According to EV93, InPO2S2 (space group P1) has an average electronic part of the relative permittivity of 3.518 and an isotropically averaged refractive index n(λ → ∞) of 1.876.
According to r²SCAN, ordered FrTlI1.5Br0.5 (space group Pm) has a calculated band gap of 3.31 eV.
At the HSE06 level, K2HfF4BrCl (space group Cm) shows a calculated band gap of 6.74 eV.
According to HSE06, Ag2ZnSiSSe3 (space group Cm) has a minimum first-shell distance around Se of 2.287 Å and a maximum distance from Se to its first-shell neighbors of 2.669 Å.
At the SCAN level, L12 TiIr3 (space group Pm-3m) shows an atomic volume of 13.7 Å³/atom. Experimentally, it has a volume of 14.36 Å³/atom (diffraction).
At the r²SCAN level, Rh2CdHg3 (space group Cmmm) (-3% uniaxial strain along [010]) shows a maximum distance from Cd to its first-shell neighbors of 2.975 Å and a strain averaged over the two transverse directions of 1.195 %.
According to r²SCAN, ordered Sn0.0625Ge0.75Si0.1875 (space group P3m1) (biaxially strained by +1.5% in the (0001) plane) (remark: without LO-TO splitting) has a highest phonon wavenumber at q = 0 (without LO–TO splitting) of 393 cm⁻¹.
According to PET-OMat-S (machine-learned potential), Cd3SeTe2 (space group P3m1) has an average lattice thermal conductivity at room temperature of 4.062 W m-1 K-1, a κL perpendicular to c at room temperature of 4.027 W m-1 K-1, a κL along the c axis at room temperature of 4.131 W m-1 K-1 and an average lattice thermal conductivity of the isotopically pure crystal at room temperature of 4.117 W m-1 K-1.